Compound & Symmetry & System & measured & Functional & Volume [Å³ per atom] \\
\hline
magnesium zinc vanadium oxide (Mg₆ZnVO₈) & P4/mmm & - & - & r2SCAN+U & 9.5 \\
Hf2ZrTi2Os5Ir5Al5 & I-4m2 & - & - & DFT (r2SCAN) & 14.9 \\
In₂SbAs & I-42d & - & - & r2SCAN+rVV10 & 31.2 \\
Ti₂Nb₄Cd₄Al₂C₃ & R-3m & - & - & r2SCAN+rVV10 & 15.7 \\
Na2HfNbSi2O8(PO4) & Cc & - & - & DFT (r2SCAN) & 13.5 \\
actinium cobalt oxide (AcCoO₃) & Imma & - & - & r2SCAN+U & 12.1 \\
KSn2I4Cl & Cmcm & - & - & DFT (r2SCAN) & 45.1 \\
Rb₂CdBr₂F₂ & I4/mmm & - & - & r2SCAN+rVV10 & 24.7 \\
potassium cadmium trifluoride & Pnma & - & volume 16.13 Å³/atom (diffraction) & r2SCAN+rVV10 & 14.9 \\
lanthanum gold antimonide (La₂AuSb₄) & P-4m2 & - & - & DFT (r2SCAN) & 29.3 \\
intermetallic VW₅Ir₂Pt₄ & I-4m2 & - & - & DFT (r2SCAN) & 14.9 \\
chromium molybdenum oxide (CrMoO₆) & P-1 & - & - & r2SCAN+rVV10 & 11.9 \\
cobalt manganese germanide (Co₂MnGe) & Cmcm & - & - & DFT (r2SCAN) & 11.6 \\
Mg₂Pt₂SnO₆(OH)₄ & R-3 & - & - & HSEsol & 13.8 \\
K3Au3Br8 & C2/c & - & - & r2SCAN+rVV10 & 30.2 \\
Cd8SbAs15 & C2 & no spin & - & r2SCAN+rVV10 & 25.3 \\